Computed values

Within PET-OMAD-S (machine-learned potential), vanadium indium aluminum carbide (V4InAlC2) (P-6m2, #187) is found to have a second-order elastic constant C44 of 118.9 GPa, a Poisson's ratio (Voigt–Reuss–Hill average) of 0.231, an aggregate compressional wave velocity VP of 6.967 km/s, a transverse sound velocity vt of the polycrystalline aggregate of 4.121 km/s and a Debye temperature (elastic) of 588.4 K. Within r²SCAN, the neutral As vacancy (VAs) in Sc3As2Te (I4/mmm, #139) (30-atom cell, from the pure elements) is found to have a formation energy of 3.84 eV. The (101) surface of Nb5Mo4Ru (P4/mmm) (12.5 Å film) was studied in HISS (remark: doubtful: it includes the strain energy of another functional's geometry), where its specific surface energy equals 3.41 J/m². Rh-site Mn (MnRh) in strontium scandium rhodium oxide (Sr3ScRhO6) (R-3c, #167) (1 in 4) was studied in RS-DDH, where its calculated largest energy gap near the Fermi level equals 3.600 eV, its calculated electronic gap between occupied and empty levels equals 3.600 eV, its net spin magnetic moment per cell equals 4 μB and its largest single-site spin moment (m_max) equals 3.467 μB. Within HSE06, Zn-site Cd (CdZn) (site 1 of 2) in magnesium zinc telluride (MgZn3Te4) (Amm2, #38) (16.7% Cd) is found to have a calculated largest energy gap near the Fermi level of 2.053 eV and a calculated electronic gap between occupied and empty levels of 2.053 eV. When undoped MgZn3Te4 (alloy, F-43m) is measured, the band gap is 2.4 eV (UV-vis-NIR transmittance). CaZrIr2Al intermetallic (I-4m2, #119) was studied in MACE-MPA-0 (machine-learned potential), where its G_VRH equals 28.15 GPa, its E_VRH equals 77.71 GPa, its second-order elastic constant C11 equals 125.1 GPa, its second-order elastic constant C12 equals 88.48 GPa, its second-order elastic constant C13 equals 94.75 GPa and its second-order elastic constant C33 equals 193.4 GPa. Sn2MnSbO8 (Cmmm, #65) was studied in PBEsol, where its DOS within ~0.4 eV of EF equals 0.163 states/eV per atom, its spin polarization near the Fermi level equals 88.58 % and its largest single-site spin moment (m_max) equals 3.357 μB. Within PBEsol, a neutral Al antisite on the Sb site (AlSb) (site 2 of 2) in AlGa5N3Sb3 (Cm, #8) (36-atom cell) is found to have a calculated electronic gap between occupied and empty levels of 0.000 eV. Within r²SCAN, Cs4Cu2SbBi (Amm2, #38) is found to have a formation energy of -0.37 eV atom⁻¹. Within r²SCAN, a neutral Cd antisite on the Po site (CdPo) in CdPo (F-43m, #216) (32-atom cell, Cd-rich) is found to have a formation energy of 2.22 eV. Within vdW-DF2, a neutral Br vacancy (site 1 of 3) in ZrIBr2 (Amm2) (32-atom cell, from the pure elements) (remark: doubtful: it includes the strain energy of another functional's geometry) is found to have a formation energy of 3.56 eV. The neutral C vacancy (VC) in nickel indium carbide (Ni6In2C) (Fm-3m, #225) (36-atom cell) was studied in r²SCAN, where its DOS within ~0.4 eV of EF equals 0.482 states/eV per atom.